(001) MgSiO$_3$ surface (No. 62), 4.8 Å film | DFT (PBE) | VBM depth below vacuum 6.01 eV
Ge$_2$Bi$_2$S$_2$Te$_3$ (No. 8) | HSE06@PBE (remark: doubtful: the k-points may have missed a band edge, or a crossing of bands) | calculated VBM–CBM gap 0.39 eV
In$_3$Ga$_2$AlN$_6$ (No. 8) | r2SCAN meta-GGA | cell volume per atom 13.1 Å^3/atom
Sb$_2$Te$_3$ (No. 62) | PBE+D3(BJ) | cell volume per atom 31.6 Å^3/atom; vs experimental value: Sb2Te3 (R-3m): volume 31.24 Å³/atom (diffraction)
Fe$_3$Ni$_2$, slab model of the (0001) surface, about 8 Å thick ({111} on the underlying cubic axes), with Mo for the outermost Fe | DFT (PBE) (remark: doubtful) | magnetic moment per atom 0.76 μB per atom
beta-GaSe (No. 194) | MACE-MPA-0+D3(BJ) (machine-learned potential) | cell volume per atom 24.8 Å^3/atom; vs experimental value: volume 24.24 Å³/atom (diffraction)
ordered W$_{0.5}$Mo$_{0.5}$Se$_2$ (No. 187), N atom occupying a Se lattice site (next to 3 Mo), 1 in 16 | r2SCAN+rVV10 (remark: doubtful: the moment doesn't fit the electron count, so bands are partly filled on this k-mesh) | net spin magnetization integrated over the cell 0.556 Bohr magnetons | maximum site-projected spin moment 0.075 Bohr magnetons
FeMoSi$_2$ (No. 4) | PW91 | magnetic moment per atom 0.19 μB per atom
LaSeBr (No. 62), S atom occupying a Br lattice site, 25% S | DFT (PBE) (remark: doubtful: the result may have an error that comes from the set-up or the analysis) | average distance from the impurity site to the 12 nearest atoms 3.424 angstrom
A15 Nb$_3$Ge | PET-OMAD-S (machine-learned potential) | cell volume per atom 16.7 Å^3/atom; vs experimental value: volume 17.25 Å³/atom (diffraction)
Sc$_2$Ge$_2$Te$_5$ (No. 164) | rev-vdW-DF2 | c$_{13}$ 18.35 GPa | c$_{33}$ 51.83 GPa | c$_{44}$ 18.14 GPa | ν (Hill average) 0.238
defect chalcopyrite ZnGa$_2$S$_4$ (No. 82), Cl atom occupying a S lattice site, 1 in 20 | r2SCAN+D3(BJ) | calculated widest DOS gap near the Fermi level E$_F$ 1.883 eV | calculated E$_{gap}$ (HOMO-LUMO) 0.582 eV
HfZr$_2$N$_3$ (No. 139) | DFT (PBEsol) | DOS within ~0.4 eV of E$_F$ 0.317 states/eV per atom
(001) ordered Sc$_{0.5}$In$_{0.5}$N surface (No. 141), 9.1 Å film | DFT (PBEsol) | VBM depth below vacuum 3.85 eV
ordered In$_{0.5}$Ga$_{0.25}$Al$_{0.25}$N (No. 156), neutral Ga vacancy, 32-atom cell, from the pure elements | DFT (PBE) | E$_f$ 6.56 eV
Sr3P4 (Fdd2), (010) surface, 8.6 Å film | r2SCAN meta-GGA | VBM depth below vacuum 3.25 eV
Sn2SSe (R-3m), (11-20) surface, 4.1 Å film | DFT (PBEsol) | conduction band minimum below the vacuum level 3.64 eV
L10 NiFe (No. 123), neutral Ni vacancy, 32-atom cell, Fe-rich | DFT (PBEsol) | E$_f$ 2.28 eV
MgCd$_2$Zn$_3$O$_6$ (No. 5) | DFT (PBE) | reciprocal of the direction-averaged inverse hole effective mass 0.412 m₀ | shear modulus (VRH average) 31.72 GPa | E$_{VRH}$ 86.96 GPa | maximum zone-centre vibrational frequency of the computational cell 502.5 cm⁻¹ | ΔE$_{mix}$ vs. P$\bar{4}$m2 CdZnO$_2$ and P$\bar{4}$m2 MgZnO$_2$ 5.423 meV per atom | ν (Hill average) 0.371
AuCu$_2$Sn$_3$ (No. 2) | DFT (PBE) | DOS within ~0.4 eV of E$_F$ 0.350 states/eV per atom
TiVO$_4$ (No. 65) | DFT (PBEsol) | lattice parameter along the a axis 6.441 angstrom | lattice parameter b 6.502 angstrom | cell parameter along the c axis 2.877 angstrom
ordered In$_{0.5}$Ga$_{0.5}$S, isolated sheet | DFT-LDA (remark: doubtful: the cell and its end members may not have kept one structure) | mixing enthalpy ΔH$_{mix}$ with respect to InS and GaS in the same 2D structure 9.258 meV per atom
LiNbO2 (P63/mmc), (11-20) surface, 7.3 Å film | HSE06@PBE | calculated VBM–CBM gap 0.89 eV
In$_9$Ga$_3$Se$_9$Te$_2$S (No. 157) | PBE+D3(BJ) (remark: doubtful: the gap is so narrow that the bands may be inverted) | conduction-band effective mass 0.07 m₀